First-principles data

Crystal; Symmetry; System; Functional; Remark; Result; measured
tetragonal Cs₂ClBr; P4/mmm; (001) plane strained biaxially by +2.4%; PET-OMAD-S (machine-learned potential); -; volume 37.1 Å³/atom; -
tetragonal Ge₃Si; P-4m2; uniaxial strain ∥ [001]: +1%; GGA-PBEsol; -; "energy relative to the unstrained cell 0.644 meV/atom; uniaxial stress, positive in tension 1.003 GPa"; -
hexagonal SiO₂ (silicon dioxide); P6₂22; (10-10) plane strained biaxially by -1.2%; GGA-PBEsol; -; "energy relative to the unstrained cell 2.671 meV/atom; mean in-plane stress, positive in tension -2.399 GPa"; -
thortveitite-type manganous pyrophosphate; C2/m; (100) plane strained biaxially by +1%; AM05; -; volume 11.5 Å³/atom; unstrained Mn2P2O7 (C2/m): volume 11.45 Å³/atom (diffraction)
orthorhombic Y₂BiSbO₇; Imma; -; GGA-PBE; -; "lattice constant a 7.506 Å; lattice constant b 7.653 Å; lattice constant c 10.82 Å; density 6.629 g/cm³; mean distance to the nearest neighbour 2.134 Å; shortest distance from Sb to its first shell of neighbours 1.999 Å"; -
hexagonal WMoS₂Te₂; P-6m2; uniaxial strain ∥ [0001]: -0.5%; DFT-LDA; -; "energy relative to the unstrained cell 0.125 meV/atom; uniaxial stress, positive in tension -0.301 GPa"; -
monoclinic titanium copper oxide TiCu₃O₄; P2/m; P = 3 GPa; GGA-PBEsol; -; "density of states within about 0.2 eV of the Fermi level 0.234 states/eV per atom; spin polarisation near the Fermi level -47.11 %; largest spin moment on one atom 0.505 μB"; -
alpha-Ti; P63/mmc; -0.8% biaxial strain in the (10-10) plane; MEAM (force field); -; "energy relative to the unstrained cell 1.308 meV/atom; mean in-plane stress, positive in tension -1.501 GPa"; -
Sr2MgWO6; I4/m; -; r²SCAN; -; "lattice constant a 5.578 Å; lattice constant c 7.976 Å; density 6.415 g/cm³; mean distance to the nearest neighbour 2.078 Å"; a = 5.588, c = 7.949 Å (295 K, X-ray diffraction)
matlockite-type bismuthyl chloride; -; P = 6 GPa; PBE+D3(BJ); -; lowest optical phonon at the zone centre (negative if imaginary) 78.64 cm⁻¹; -
rhombohedral magnesium cadmium sulfide Mg₆CdS₇; R-3m; -; GGA-PBE; -; theoretical smallest direct gap 2.380 eV; -
orthorhombic intermetallic WMo₂; Fmmm; (001) plane strained biaxially by -0.75%; PW91; -; "density of states within about 0.2 eV of the Fermi level 0.553 states/eV per atom; mean Fermi velocity 7.638 10⁵ m/s"; -
hexagonal ZrSiO₄ (zirconium orthosilicate); P6₃mc; -; PET-OMat-S (machine-learned potential); -; volume 23.8 Å³/atom; ZrSiO4 (I41/amd): volume 10.90 Å³/atom (diffraction)
hexagonal iron gallium arsenide Fe₆GaAs; P-6m2; FM state; GGA-PBEsol; -; net magnetic moment 1.65 μB/atom; -
Pb3S2Se; I4/mmm; +2.4% biaxial strain in the (001) plane, other dimensions held; WC; -; mean electron effective mass 0.15 m_e; -
W2Ta2STe7; Cm; -; rev-vdW-DF2; -; mean distance from the Ta site to its 6 nearest neighbours 2.758 Å; -
rhombohedral indium chromium oxide In₂Cr₂O₇; R-3m; -; r²SCAN; -; largest spin moment on one atom 2.830 μB; -
14H-silicon carbide; -; -; HSEsol; -; theoretical band gap 2.66 eV; SiC (4H, P63mc): band gap 3.3 eV
rhombohedral tin germanide SnGe; R-3m; uniaxial strain ∥ [11-20]: +1.5%; GGA-PBE; -; "density of states within about 0.2 eV of the Fermi level 0.060 states/eV per atom; energy relative to the unstrained cell 1.377 meV/atom; uniaxial stress, positive in tension 1.044 GPa"; -
Tl2La2Sb2O; Imm2; -; MACE-MPA-0 (machine-learned potential); without LO-TO splitting; highest zone-center phonon frequency 370 cm-1; -
trigonal mercury cadmium selenide HgCdSe₂; P3m1; in the HgMgSe₂ lattice; HSEsol; -; theoretical smallest direct gap 0.580 eV; -
rhombohedral indium gallium phosphide In₃Ga₂P₅; R3m; (0001) plane strained biaxially by -1.5%; GGA-PBEsol; -; mean electron effective mass 0.08 m_e; -
rhombohedral InSbSe₂Te; R3m; -; HSE06@PBE; doubtful: the step to a band edge, which was taken from another method's bands, may not hold here; theoretical band gap 0.29 eV; -
tetragonal HfSnSi₂O₈; I-4m2; under +3% shear between [100] and [001]; GGA-PBE; -; static dielectric constant 12.4; -
hexagonal KGaGeO₄; P6₃; -; WC; doubtful: it includes the strain energy of another functional's geometry; formation energy -1.85 eV/atom; -
orthorhombic intermetallic Sr₂CoAg; Pnma; -; GGA-PBE; -; largest spin moment on one atom 1.380 μB; -
monoclinic tungsten molybdenum oxide WMo₃O₁₂; Pm; -; rev-vdW-DF2; -; mean electron effective mass 0.88 m_e; -
WTaTe4; -; sheet; SevenNet-0 (machine-learned potential); -; formation energy -0.32 eV/atom; -
GdYBr6; -; sheet, +1% biaxial strain in its plane; MACE-MPA-0+D3(BJ) (machine-learned potential); -; "energy relative to the unstrained cell 0.593 meV/atom; mean in-plane stress, positive in tension 0.167 N/m"; -
C15b ZrNi₅; -; (111) plane strained biaxially by +1.2%; SevenNet-l3i5 (machine-learned potential); -; volume 12.7 Å³/atom; -
Ta2NbW2C5; R-3m; at 5 GPa; GGA-PBEsol; -; volume 10.5 Å³/atom; -
WMoGeSi3; Amm2; +3% uniaxial strain along [100]; GGA-PBE; -; "lattice constant a 4.742 Å; lattice constant b 4.586 Å; lattice constant c 7.934 Å; density 8.405 g/cm³; mean distance to the nearest neighbour 2.613 Å; shortest distance from Mo to its first shell of neighbours 2.640 Å"; -